Computed values

According to PBEsol+SOC, HfNbPtS₆ (No. 156) has a density of states within about 0.2 eV of the Fermi level of 0.288 states/eV per atom. At the HSE06 level, YSO (No. 64) shows a transverse speed of sound in a polycrystal of 3.425 km/s and an elastic Debye temperature of 446.8 K. According to PET-OMAD-S+D3(BJ) (machine-learned potential), Y₂H₂TeSe₃ (No. 6) has a shear modulus (Hill average) of 16.76 GPa, a Young's modulus (Hill average) of 42.64 GPa, a highest zone-centre vibration of the computed cell of 2258 cm⁻¹, an energy of mixing from YHSe2 and YHTe2 in the P21/m structure of 21.84 meV/atom and a Poisson's ratio (Hill average) of 0.272. According to EAM (force field), PdCu2 (C2/m) (at 4 GPa) has a lowest optical phonon at the zone centre (negative if imaginary) of 109.3 cm⁻¹. According to PET-OMat-S (machine-learned potential), SrO (P63/mmc) has a volume of 17 Å³/atom. When SrO (Fm-3m) is measured, the volume is 17.19 Å³/atom (298 K, diffraction). According to PET-OMAD-S (machine-learned potential), NbV2Zn3 (C2/m) has a formation energy of 0.0 eV/atom. According to HSE06, MoNi₂Zn (No. 123) (remark: without LO-TO splitting) has a highest zone-center phonon frequency of 266 cm-1. At the PET-OMAD-S+D3(BJ) (machine-learned potential) level, rock-salt MgSe (Fm-3m) (+3% biaxial strain in the (110) plane) shows an energy relative to the unstrained cell of 15.02 meV/atom and a mean in-plane stress, positive in tension of 3.943 GPa.